K2CaC2O6 [R-3m], -1.5% biaxial strain in the (0001) plane
functional: PBE
unit-cell edge length a: 5.363 angstrom
lattice parameter c: 18.86 angstrom
ρ: 2.526 g/cm3
average nearest-neighbour interatomic distance: 1.673 angstrom
distance from calcium to the closest atom in its first coordination shell: 2.332 angstrom
maximum first-shell Ca–neighbour separation r_max: 2.332 angstrom
expt.: unstrained K2CaC2O6 (R-3m): a = 5.38, c = 18.12 Å (X-ray diffraction); unstrained K2CaC2O6 (buetschliite, R-3m): density = 2.61 g/cm³

Se [P3₁21, #152], +0.5% uniaxial deformation along [0001]
functional: PBE+D3(BJ)
unit-cell edge length a: 4.054 angstrom
lattice parameter c: 5.156 angstrom
ρ: 5.361 g/cm3
average nearest-neighbour interatomic distance: 2.444 angstrom
distance from selenium to the closest atom in its first coordination shell: 2.444 angstrom
maximum first-shell Se–neighbour separation r_max: 2.444 angstrom
expt.: unstrained Se (hexagonal, P3121): density = 4.8 g/cm³ (300 K); unstrained Se (γ, hexagonal, P3121): a = 4.36 Å

Mn₃Fe₅ [Cmm2, #35]
functional: PBEsol
unit-cell edge length a: 2.761 angstrom
b-axis lattice constant: 3.931 angstrom
lattice parameter c: 15.87 angstrom
ρ: 8.565 g/cm3
average nearest-neighbour interatomic distance: 2.391 angstrom
distance from manganese to the closest atom in its first coordination shell: 2.360 angstrom

In₂Ga₂As₃Sb [Pm, #6]
functional: PBE
unit-cell edge length a: 7.027 angstrom
b-axis lattice constant: 4.277 angstrom
lattice parameter c: 7.499 angstrom
ρ: 5.273 g/cm3
average nearest-neighbour interatomic distance: 2.579 angstrom
∠(a, c) of the conventional cell: 90.17 °

InAlPAs [Pmm2, #25], +0.5% uniaxial deformation along [001]
functional: PBEsol
unit-cell edge length a: 4.060 angstrom
b-axis lattice constant: 4.087 angstrom
lattice parameter c: 5.801 angstrom
ρ: 4.273 g/cm3
average nearest-neighbour interatomic distance: 2.452 angstrom
distance from arsenic to the closest atom in its first coordination shell: 2.461 angstrom

HfTi₃O₈ [P2, #3], biaxially strained by +1% in the (001) plane
functional: r2SCAN
unit-cell edge length a: 4.687 angstrom
b-axis lattice constant: 5.622 angstrom
lattice parameter c: 4.939 angstrom
ρ: 5.743 g/cm3
average nearest-neighbour interatomic distance: 1.903 angstrom
distance from oxygen to the closest atom in its first coordination shell: 1.871 angstrom

NiZnSn2 [P-3m1], at 2.5 GPa
functional: PBEsol
unit-cell edge length a: 4.126 angstrom
lattice parameter c: 4.935 angstrom
ρ: 8.248 g/cm3
average nearest-neighbour interatomic distance: 2.534 angstrom
distance from nickel to the closest atom in its first coordination shell: 2.468 angstrom
maximum first-shell Ni–neighbour separation r_max: 2.601 angstrom

Hf₃Cu₄Ge₂ [P6̄2m, #189], +1.2% uniaxial deformation along [112̄0]
functional: r2SCAN
unit-cell edge length a: 6.339 angstrom
lattice parameter c: 3.958 angstrom
ρ: 11.19 g/cm3
average nearest-neighbour interatomic distance: 2.514 angstrom
distance from hafnium to the closest atom in its first coordination shell: 2.605 angstrom
maximum first-shell Hf–neighbour separation r_max: 3.352 angstrom

GaS [R-3m], -1.2% biaxial strain in the (0001) plane
functional: PBE+D3(BJ)
unit-cell edge length a: 3.573 angstrom
lattice parameter c: 23.23 angstrom
ρ: 3.948 g/cm3
average nearest-neighbour interatomic distance: 2.346 angstrom
distance from gallium to the closest atom in its first coordination shell: 2.346 angstrom
maximum first-shell Ga–neighbour separation r_max: 2.451 angstrom
expt.: unstrained GaS (3-layer polytype, R-3m): a = 3.605, c = 23.45 Å (powder X-ray diffraction); unstrained GaS (P63/mmc): density = 3.86 g/cm³ (298 K)

Si₈GeCSn₆ [Cm, #8]
functional: PBE
unit-cell edge length a: 14.24 angstrom
b-axis lattice constant: 8.237 angstrom
lattice parameter c: 8.037 angstrom
ρ: 4.351 g/cm3
average nearest-neighbour interatomic distance: 2.366 angstrom
∠(a, c) of the conventional cell: 124.2 °

LiDyCrO₄ [Pmmn, #59]
functional: PBE+U
unit-cell edge length a: 3.731 angstrom
b-axis lattice constant: 3.862 angstrom
lattice parameter c: 10.95 angstrom

GeSSe [C2, #5]
functional: LDA
unit-cell edge length a: 7.723 angstrom
b-axis lattice constant: 9.476 angstrom
lattice parameter c: 5.389 angstrom
ρ: 4.311 g/cm3
average nearest-neighbour interatomic distance: 2.272 angstrom
expt.: GeSSe (β): density = 3.6 g/cm³ (after shock compression)

InGaPSb [Pm], -2.25% uniaxial strain along [100]
functional: PBEsol
unit-cell edge length a: 5.856 angstrom
b-axis lattice constant: 4.252 angstrom
lattice parameter c: 8.547 angstrom
ρ: 5.263 g/cm3
average nearest-neighbour interatomic distance: 2.501 angstrom
distance from antimony to the closest atom in its first coordination shell: 2.594 angstrom

NbMoN₂ [P6̄, #174]
functional: PBEsol
unit-cell edge length a: 5.127 angstrom
lattice parameter c: 5.740 angstrom
ρ: 8.268 g/cm3
average nearest-neighbour interatomic distance: 2.041 angstrom
distance from niobium to the closest atom in its first coordination shell: 2.013 angstrom
maximum first-shell Nb–neighbour separation r_max: 2.149 angstrom

1T-SnSSe
functional: PBE+D3(BJ)
unit-cell edge length a: 3.754 angstrom
lattice parameter c: 5.908 angstrom
ρ: 5.292 g/cm3
average nearest-neighbour interatomic distance: 2.643 angstrom

Ti₄CoAlN₂ [P6̄m2, #187], +1.5% uniaxial deformation along [0001]
functional: r2SCAN
unit-cell edge length a: 2.942 angstrom
lattice parameter c: 13.25 angstrom
ρ: 5.105 g/cm3
average nearest-neighbour interatomic distance: 2.239 angstrom
distance from titanium to the closest atom in its first coordination shell: 2.077 angstrom
maximum first-shell Ti–neighbour separation r_max: 2.096 angstrom

Sr₂Ca₂As₂O [Cmm2, #35], biaxially strained by +1% in the (100) plane
functional: r2SCAN
unit-cell edge length a: 6.601 angstrom
b-axis lattice constant: 16.07 angstrom
lattice parameter c: 6.748 angstrom
ρ: 3.910 g/cm3
average nearest-neighbour interatomic distance: 2.670 angstrom
distance from strontium to the closest atom in its first coordination shell: 2.427 angstrom

MnRhCd₂ [Fm3̄m, #225], at p = 4.5 GPa
functional: PBE
unit-cell edge length a: 6.418 angstrom
ρ: 9.614 g/cm3
average nearest-neighbour interatomic distance: 2.779 angstrom
distance from cadmium to the closest atom in its first coordination shell: 2.779 angstrom
maximum first-shell Cd–neighbour separation r_max: 2.779 angstrom
volume change: -3.830 %

TiSnO4 [Pnc2], -1.6% uniaxial strain along [010]
functional: PBE
unit-cell edge length a: 5.130 angstrom
b-axis lattice constant: 4.625 angstrom
lattice parameter c: 5.793 angstrom
ρ: 5.570 g/cm3
average nearest-neighbour interatomic distance: 1.926 angstrom
distance from oxygen to the closest atom in its first coordination shell: 1.852 angstrom

NbSiC₂ [P6₃mc, #186]
functional: PBEsol
unit-cell edge length a: 3.182 angstrom
lattice parameter c: 11.06 angstrom
ρ: 4.964 g/cm3
average nearest-neighbour interatomic distance: 1.953 angstrom

Ti4AlGeC2 [P-6m2]
functional: LDA
unit-cell edge length a: 3.025 angstrom
lattice parameter c: 13.12 angstrom
ρ: 5.031 g/cm3
average nearest-neighbour interatomic distance: 2.253 angstrom

HgIn₂Te₄ [C2, #5]
functional: r2SCAN
unit-cell edge length a: 8.990 angstrom
b-axis lattice constant: 12.56 angstrom
lattice parameter c: 6.358 angstrom
ρ: 6.151 g/cm3
average nearest-neighbour interatomic distance: 2.824 angstrom
expt.: HgIn2Te4 (defect chalcopyrite, I-4): density = 6.3 g/cm³ (structure assignment uncertain)

W5Co [Cmmm], at 7.5 GPa
functional: PBEsol
unit-cell edge length a: 3.146 angstrom
b-axis lattice constant: 12.89 angstrom
lattice parameter c: 4.322 angstrom
ρ: 18.53 g/cm3
average nearest-neighbour interatomic distance: 2.628 angstrom
distance from tungsten to the closest atom in its first coordination shell: 2.627 angstrom

Na₃Fe₃MnO₈ [R3̄m, #166]
functional: PBE+U
unit-cell edge length a: 6.026 angstrom
lattice parameter c: 16.50 angstrom

YSc₂N₃ [Immm, #71]
functional: PBE
unit-cell edge length a: 3.283 angstrom
b-axis lattice constant: 4.676 angstrom
lattice parameter c: 9.874 angstrom
ρ: 4.838 g/cm3
average nearest-neighbour interatomic distance: 2.280 angstrom
distance from yttrium to the closest atom in its first coordination shell: 2.338 angstrom

YSc₃AlN₅ [R3m, #160]
functional: PBE
unit-cell edge length a: 3.202 angstrom
lattice parameter c: 39.03 angstrom
ρ: 4.613 g/cm3
average nearest-neighbour interatomic distance: 2.242 angstrom

NaYAsBr [R3m], at 4 GPa
functional: LDA
unit-cell edge length a: 4.035 angstrom
lattice parameter c: 19.55 angstrom
ρ: 4.818 g/cm3
average nearest-neighbour interatomic distance: 2.775 angstrom
distance from sodium to the closest atom in its first coordination shell: 2.791 angstrom
maximum first-shell Na–neighbour separation r_max: 2.938 angstrom

gamma-Nb₅Si₃, biaxially strained by -1% in the (112̄0) plane
functional: PBEsol
unit-cell edge length a: 7.463 angstrom
lattice parameter c: 5.169 angstrom
ρ: 7.246 g/cm3
average nearest-neighbour interatomic distance: 2.579 angstrom
distance from niobium to the closest atom in its first coordination shell: 2.570 angstrom
maximum first-shell Nb–neighbour separation r_max: 3.259 angstrom
expt.: unstrained Nb5Si3 (D8_8, P63/mcm): a = 7.54, c = 5.249 Å; unstrained Nb5Si3 (hexagonal, P63/mcm): density = 7.05 g/cm³ (stabilized by carbon, nitrogen and boron)

ScGaO₃ [C2/m, #12]
functional: r2SCAN
unit-cell edge length a: 11.11 angstrom
b-axis lattice constant: 3.078 angstrom
lattice parameter c: 6.711 angstrom
ρ: 4.878 g/cm3
average nearest-neighbour interatomic distance: 1.958 angstrom
∠(a, c) of the conventional cell: 105.2 °

BaSrTi₂O₆ [P4/mmm, #123]
functional: PBE
unit-cell edge length a: 3.988 angstrom
lattice parameter c: 7.972 angstrom
ρ: 5.456 g/cm3
average nearest-neighbour interatomic distance: 2.146 angstrom
distance from strontium to the closest atom in its first coordination shell: 2.771 angstrom
maximum first-shell Sr–neighbour separation r_max: 2.820 angstrom

zinc-blende ZnS
functional: r2SCAN
unit-cell edge length a: 5.377 angstrom
ρ: 4.162 g/cm3
average nearest-neighbour interatomic distance: 2.328 angstrom
expt.: a = 5.41 Å (cubic, 300 K), density = 4.1 g/cm³ (β (cubic), theoretical density)

In₆P₅As [Cm, #8], -2% uniaxial deformation along [001]
functional: PBEsol
unit-cell edge length a: 7.213 angstrom
b-axis lattice constant: 12.62 angstrom
lattice parameter c: 7.084 angstrom
ρ: 4.988 g/cm3
average nearest-neighbour interatomic distance: 2.536 angstrom
distance from arsenic to the closest atom in its first coordination shell: 2.596 angstrom